{"compound": "ordered Hf0.25Ti0.75O2", "space_group": "No. 8", "method": "HSE06", "calculated largest Eg near the Fermi energy [eV]": 3.896, "calculated energy gap between occupied and unoccupied states [eV]": 3.896}
{"compound": "Cu2ScLuO2Se2", "space_group": "No. 99", "method": "BLYP", "calculated largest Eg near the Fermi energy [eV]": 1.211, "calculated energy gap between occupied and unoccupied states [eV]": 1.211}
{"compound": "SrPSe3", "space_group": "No. 14", "method": "HSE06", "calculated largest Eg near the Fermi energy [eV]": 3.236, "calculated energy gap between occupied and unoccupied states [eV]": 3.236}
{"compound": "Zr6CI12", "space_group": "No. 148", "method": "r²SCAN", "calculated largest Eg near the Fermi energy [eV]": 1.117, "calculated energy gap between occupied and unoccupied states [eV]": 0.360}
{"compound": "ordered GaSe0.5S0.5", "space_group": "No. 187", "method": "HSE12", "calculated largest Eg near the Fermi energy [eV]": 2.225, "calculated energy gap between occupied and unoccupied states [eV]": 2.225}
{"compound": "Mg2CdZn5O8", "space_group": "R3m", "system": "neutral Cd interstitial, 48-atom cell", "method": "RS-DDH", "calculated largest Eg near the Fermi energy [eV]": 2.182, "calculated energy gap between occupied and unoccupied states [eV]": 2.182}
{"compound": "ordered In0.5Ga0.5F3", "space_group": "No. 163", "system": "O_i⁰, 48-atom cell", "method": "BEEF-vdW", "calculated largest Eg near the Fermi energy [eV]": 3.058, "calculated energy gap between occupied and unoccupied states [eV]": 3.058}
{"compound": "AsNbO4", "space_group": "No. 2", "system": "Ni_As, 1 in 6", "method": "r2SCAN+rVV10", "remark": "doubtful: this method may have relaxed the cell to another structure than the given one", "calculated largest Eg near the Fermi energy [eV]": 0.941, "calculated energy gap between occupied and unoccupied states [eV]": 0.545}
{"compound": "TlSr2SbO6", "space_group": "No. 148", "system": "V_O⁰, 30-atom cell", "method": "HISS", "calculated largest Eg near the Fermi energy [eV]": 1.468, "calculated energy gap between occupied and unoccupied states [eV]": 1.468}
{"compound": "chalcopyrite MgSiAs2", "space_group": "No. 122", "system": "Co_Si, 1 in 10", "method": "DD-r2SCANH", "calculated largest Eg near the Fermi energy [eV]": 1.053, "calculated energy gap between occupied and unoccupied states [eV]": 0.000, "net magnetic moment of the simulation cell (spin only) [μB]": 1, "largest local magnetic moment (spin contribution) [μB]": 1.909, "lab value": "undoped MgSiAs2 (I-42d): band gap 1.83 eV"}
{"compound": "NaCl-type BaO", "system": "Cs_Ba, 1 in 27", "method": "HSE06", "calculated largest Eg near the Fermi energy [eV]": 2.839, "net magnetic moment of the simulation cell (spin only) [μB]": 1, "largest local magnetic moment (spin contribution) [μB]": 0.360, "lab value": "undoped BaO (Fm-3m): band gap 3.8 eV"}
{"compound": "scandium vanadium oxide (ScVO4)", "space_group": "No. 63", "method": "HSE06", "calculated largest Eg near the Fermi energy [eV]": 4.713, "calculated energy gap between occupied and unoccupied states [eV]": 4.713, "lab value": "ScVO4 (I41/amd): optical gap 3.49 eV (77 K, lowest band of the luminescence excitation spectrum)"}